Ba2SnTiO6 (space group Fm-3m), P = 5 GPa | r²SCAN | a: 8.057 Å | ρ: 6.822 g/cm^3 | mean NN distance: 2.153 Å | average distance from the Sn site to its 6 nearest neighbors: 2.061 Å
rock-salt HfC, P = 20 GPa | GGA-PBEsol | a: 4.501 Å | ρ: 13.87 g/cm^3 | mean NN distance: 2.251 Å | minimum first-shell coordination distance d_min of C: 2.251 Å | d_max from C to its first coordination shell: 2.251 Å | volume change: -6.613 % [expt.: HfC (Fm-3m) at ambient pressure: a = 4.637 Å; HfC (fcc, Fm-3m) at ambient pressure: density 12.67 g/cm³]
GePtS2Se2 (space group P3m1), -3% biaxial strain in the (0001) plane | PBE+D3(BJ) | a: 3.482 Å | c: 22.61 Å | ρ: 6.851 g/cm^3 | mean NN distance: 2.443 Å | minimum first-shell coordination distance d_min of Ge: 2.439 Å | d_max from Ge to its first coordination shell: 2.532 Å
alpha-Fe2O3 (space group R-3c), ISPIN = 1 | r²SCAN (remark: doubtful) | a: 4.715 Å | c: 13.29 Å | mean NN distance: 1.866 Å [expt.: Fe2O3 (corundum-type alpha, R-3c): a = 5.036, c = 13.751 Å (hexagonal setting, powder XRD)]
Fe6Ga2C (space group P4/mmm) | GGA-PBEsol | a: 3.759 Å | c: 6.994 Å | ρ: 8.173 g/cm^3 | mean NN distance: 2.166 Å | minimum first-shell coordination distance d_min of Ga: 2.558 Å | d_max from Ga to its first coordination shell: 2.662 Å
Hf2Ta3C5 (space group R-3m), +1% [1-100] uniaxial strain | GGA-PBEsol | a: 3.210 Å | c: 38.97 Å | ρ: 13.83 g/cm^3 | mean NN distance: 2.246 Å | minimum first-shell coordination distance d_min of C: 2.229 Å | d_max from C to its first coordination shell: 2.309 Å
SnHf3O8 (space group P3m1), +0.5% biaxial strain parallel to (0001) | DFT-LDA | a: 6.302 Å | c: 10.16 Å | ρ: 3.717 g/cm^3 | mean NN distance: 1.919 Å | minimum first-shell coordination distance d_min of Sn: 1.920 Å | d_max from Sn to its first coordination shell: 1.922 Å
TaNbO5 (space group Pm), +1.5% biaxial strain in the (001) plane | GGA-PBEsol | a: 3.898 Å | b lattice parameter: 3.914 Å | c: 6.737 Å | ρ: 5.972 g/cm^3 | mean NN distance: 1.942 Å | minimum first-shell coordination distance d_min of Nb: 1.870 Å
InAuO (space group Cmme) | GGA-PBE | a: 6.406 Å | b lattice parameter: 8.476 Å | c: 4.772 Å | ρ: 8.404 g/cm^3 | mean NN distance: 2.156 Å | minimum first-shell coordination distance d_min of In: 2.403 Å
Cd2SeTe (space group R3m), +1% biaxial strain in the (0001) plane | GGA-PBE | a: 4.578 Å | c: 22.03 Å | ρ: 5.375 g/cm^3 | mean NN distance: 2.738 Å | minimum first-shell coordination distance d_min of Te: 2.835 Å | d_max from Te to its first coordination shell: 2.864 Å
Zr2SSe2Te (space group P3m1), +1% [1-100] uniaxial strain | PBE+D3(BJ) | a: 3.704 Å | c: 25.19 Å | ρ: 5.585 g/cm^3 | mean NN distance: 2.689 Å | minimum first-shell coordination distance d_min of Te: 2.910 Å | d_max from Te to its first coordination shell: 2.933 Å
MoNi (space group R-3m) | GGA-PBEsol | a: 2.642 Å | c: 12.96 Å | ρ: 9.838 g/cm^3 | mean NN distance: 2.642 Å
ZrV5CN5 (space group P3m1), +1% biaxial strain in the (0001) plane | r²SCAN | a: 2.876 Å | c: 15.61 Å | ρ: 6.355 g/cm^3 | mean NN distance: 2.077 Å | minimum first-shell coordination distance d_min of N: 2.048 Å | d_max from N to its first coordination shell: 2.491 Å
MnCoB3 (space group Cmcm) | GGA-PBE | a: 2.943 Å | b lattice parameter: 17.48 Å | c: 2.973 Å
TmEu2ReC7 (space group Cmcm) | PBE+U | a: 3.788 Å | b lattice parameter: 17.89 Å | c: 8.108 Å
Nb4AlC3 (space group P63/mmc), -2.25% biaxial strain in the (11-20) plane | r²SCAN | a: 3.101 Å | c: 23.71 Å | ρ: 7.181 g/cm^3 | mean NN distance: 2.242 Å | minimum first-shell coordination distance d_min of Nb: 2.130 Å | d_max from Nb to its first coordination shell: 2.245 Å [expt.: unstrained Nb4AlC3 (P63/mmc): a = 3.13, c = 24.121 Å (powder, X-ray diffraction), density 6.98 g/cm³]